DFT results

crystal; symmetry; case; method; remark; mean atomic volume [Å³ per atom]; experiment
CoAg2Cu5; P3m1; -; PBE; -; 13.5; -
HfSnO4; Cmmm; -; PBE; -; 12.7; -
Pd2Ge; Pnma; -; PET-OMat-S (machine-learned potential); doubtful: it relaxed to a cell whose proportions differ from the given one's by over 8%; 15.5; -
zinc-blende GaSb; F-43m; -; LDA; -; 27.6; -
ScGaAl2N4; Cm; -; r²SCAN; -; 11.7; -
ordered PdGe0.4Si0.6; C2/m; -; PBEsol; -; 15.4; -
ThNi2H2; P6/mmm; -; SevenNet-0 (machine-learned potential); -; 11.4; volume 10.25 Å³/atom (diffraction)
MnFeB8; P2/m; -1% uniaxial strain along [001]; PET-OMat-S (machine-learned potential); -; 7.2; -
NiAs-type MoN; P63/mmc; -2% uniaxial strain along [1-100]; MACE-MPA-0 (machine-learned potential); -; 9.8; unstrained MoN (P63mc): volume 10.01 Å³/atom (diffraction)
K2AgSbBr6; Fm-3m; at 1 GPa; r²SCAN; -; 33.3; -
Al3As2Sb; P3m1; -; PBE+D3; -; 25.2; -
ordered Sn0.125Ge0.75Si0.125; P3m1; +3% uniaxial strain along [0001]; PBEsol; -; 24.3; -
BaCaZr2O6; Fm-3m; -; LDA; -; 14.0; -
Ca2ZnAs2; I4/mmm; -; PBEsol; -; 27.3; -
ScMnCo; Amm2; +1% biaxial strain in the (100) plane; PBE; doubtful; 14.0; -
As2FeAlO6; C2/m; -; PBEsol; -; 10.7; -